DFT results

- rutile TiO2 (P42/mnm), (100) surface, 4.6 Å film: optB86b-vdW ionization potential 8.17 eV [observed: TiO2 (P42/mnm): ionisation energy = 8.2 eV ((110) face)]
- Pt3PdSi4 (Pm), neutral N interstitial, 32-atom cell, from the pure elements: MACE-MPA-0 (machine-learned potential) formation enthalpy 0.61 eV
- CrTaO4 (Cmmm), (100) surface, 13.0 Å film: PBE E_surf 1.42 J m-2
- rhombohedral ordered Ge1.5Si1.5N4 (R-3m, no. 166), neutral N vacancy (next to 3 Ge and 1 Si), 28-atom cell, from the pure elements: PET-MAD-S 1.6+D3(BJ) (machine-learned potential) formation enthalpy 3.63 eV
- (100)-oriented MnP-type PtGe surface, 11.5 Å film: PBE electron work function 4.77 eV
- monoclinic Ge2 Pb1 Se4 Sn1 (Pm, no. 6): r2SCAN (remark: doubtful: it includes the strain energy of another functional's geometry) formation energy per atom -0.35 eV atom⁻¹
- B3 AlSb: PBEsol calculated bandgap 1.18 eV [observed: band gap = 1.6 eV (sphalerite, 298 K)]
- (110)-oriented orthorhombic N2 O1 Si2 surface (Cmc21, no. 36), 14.2 Å film: RPBE (remark: doubtful: it includes the strain energy of another functional's geometry) E_surf 1.77 J m-2
- (11-20)-oriented trigonal Cd1 N1 Sb1 Si1 surface (P3m1, no. 156), 3.9 Å film: r2SCAN electron affinity 3.24 eV
- rhombohedral C1 Hf2 N3 Zr2 (R3m, no. 160): PET-OMat-S (machine-learned potential) compression modulus 236 GPa
- Hf1 Te5, S on the Te site (next to 2 Hf and 1 Te) in a sheet, 5% S: PBE electron work function 4.54 eV
- orthorhombic Al6 As1 P2 Sb3 (Pmm2, no. 25), neutral Al antisite on the P site (site 2 of 2), 24-atom cell: LDA (remark: doubtful: the moment doesn't fit the electron count, so bands are partly filled on this k-mesh) total spin magnetic moment of the cell 0.526 μB, maximum spin magnetic moment on a single atom 0.213 μB
- CoNiAs2 (P-3m1), (11-20) surface, 5.4 Å film: PBE density of states within about 0.2 eV of the Fermi energy 0.792 states/eV per atom
- NaLiNb2O6 (R3), N substituting for O (3-fold site), 16.7% N: mBJ total spin magnetic moment of the cell 1 μB, maximum spin magnetic moment on a single atom 0.588 μB
- (11-20)-oriented rhombohedral B1 Ga1 Sb2 surface (R3m, no. 160), 6.0 Å film: r2SCAN electron work function 4.09 eV
- monoclinic Ge1 N4 Si2 (P21/m, no. 11): PET-OMat-S+D3(BJ) (machine-learned potential) formation energy per atom -0.91 eV atom⁻¹